MnS (I-4m2)
functional: DD-r2SCANH
calculated electronic band gap: 3.57 eV

scandium hafnium indium carbide Sc2HfInC (No. 123)
functional: r2SCAN+rVV10
calculated electronic band gap: 0.00 eV

strontium hafnium lead oxide Sr4HfPbO8 (No. 10), +4.5% shear strain between [001] and [010]
functional: GW (G₀W₀@PBEsol)
calculated electronic band gap: 3.08 eV

Zn3In2O6 (R3m), +3% biaxial strain in the (0001) plane
functional: r2SCAN0
calculated electronic band gap: 3.23 eV
experimental value: unstrained Zn3In2O6 (lamellar, wurtzite-type ZnO slabs interspersed with InO3 lamella, R-3m): band gap = 2.6 eV

Nb2AuC (R3m)
functional: HSE12s
calculated electronic band gap: 0.00 eV

NaBC (No. 194), -1.5% biaxial strain in the (0001) plane
functional: WC
calculated electronic band gap: 0.64 eV

ordered Mg0.5Cd0.5S (No. 160), -1.5% biaxial strain in the (0001) plane
functional: mBEEF
calculated electronic band gap: 2.76 eV

sodium aluminum selenide NaAlSe2 (No. 122)
functional: hybrid DFT (HSE06)
calculated electronic band gap: 3.69 eV

rubidium scandium indium iodide RbScIn2I6 (No. 146), on the lattice of RbYIn2I6
functional: hybrid DFT (HSE06)
calculated electronic band gap: 2.82 eV

indium aluminum phosphide In2AlP3 (No. 156)
functional: hybrid DFT (HSE06)
calculated electronic band gap: 2.05 eV

CsCl-type iron monosilicide, +3% biaxial strain in the (001) plane
functional: hybrid DFT (HSE06)
calculated electronic band gap: 0.00 eV
experimental value: unstrained FeSi (phase not stated): band gap = 0.05 eV (100 to 170 K, transport gap from intrinsic conductivity, intrinsic conductivity Arrhenius fit)

magnesium scandium selenide (No. 121)
functional: hybrid DFT (HSE06)
calculated electronic band gap: 3.13 eV
experimental value: MgSc2Se4 (Fd-3m): optical gap = 2.3 eV (a weak edge, below a stronger one near 2.8 eV, at 295 K, from a Tauc plot of absorption, on a powder)

CsRhSe2 (R3m)
functional: QSGW
calculated electronic band gap: 2.15 eV

Rb2SrO2 (P-3m1)
functional: B1WC
calculated electronic band gap: 1.17 eV

ordered Rb0.5Li0.5I (No. 63)
functional: DFT (r2SCAN)
calculated electronic band gap: 4.49 eV

double perovskite strontium aluminum niobate, -0.8% uniaxial strain along [110]
functional: DD-PBE0
calculated electronic band gap: 5.11 eV

γ-H2CdO2, +3% biaxial strain in the (001) plane
functional: DFT-PBEsol
calculated electronic band gap: 1.62 eV
experimental value: H2CdO2 (P-3m1): band gap = 4.45 eV (nanostructure, 40 nm, optical absorption)

Mn4SSeTe2 (No. 160)
functional: PBEsol+DMFT
calculated electronic band gap: 0.41 eV

Ga2BiSbS4 (No. 3)
functional: HSEsol
calculated electronic band gap: 0.00 eV

scandium indium gallium nitride Sc3In2GaN6 (No. 38)
functional: DD-r2SCANH+SOC
calculated electronic band gap: 2.03 eV

silicon carbide (No. 44), +1.6% biaxial strain in the (100) plane
functional: GW (G₀W₀@r2SCAN)
calculated electronic band gap: 1.22 eV
experimental value: unstrained SiC (4H polytype, P63mc): band gap = 3.26 eV

strontium pyroniobate (No. 12)
functional: sX-LDA
calculated electronic band gap: 5.39 eV
experimental value: Sr2Nb2O7 (layered perovskite, Cmc21): band gap = 3.9 eV

intermetallic NbAuAl (No. 187)
functional: PBEsol+DMFT
calculated electronic band gap: 0.00 eV

Na2Pd3Se4 (Fmmm)
functional: DFT (r2SCAN)
calculated electronic band gap: 0.28 eV

scandium indium gallium oxide Sc2InGaO6 (No. 164), at 1.5 GPa
functional: hybrid DFT (HSE06)
calculated electronic band gap: 3.85 eV

intermetallic LaYPd2 (No. 225)
functional: MS-B86bl
calculated electronic band gap: 0.00 eV

SrPt2GeAl (No. 119)
functional: hybrid DFT (HSE06)
calculated electronic band gap: 0.00 eV

HgAsP (No. 160)
functional: hybrid DFT (HSE06)
calculated electronic band gap: 0.56 eV

rubidium strontium magnesium antimonide Rb2SrMgSb2 (No. 115), on the lattice of Rb2CaMgSb2
functional: revTPSS
calculated electronic band gap: 1.33 eV

MnP-type nickel monosilicide (No. 62), -3% uniaxial strain along [001]
functional: hybrid DFT (HSE06)
calculated electronic band gap: 0.00 eV
experimental value: unstrained NiSi (Pnma): band gap = 0 eV (a metal, no gap)

intermetallic TaPt2 (No. 71), +3.6% shear strain between [100] and [010]
functional: hybrid DFT (HSE06)
calculated electronic band gap: 0.00 eV

ScGa3N3As (No. 156)
functional: M06-SX
calculated electronic band gap: 0.00 eV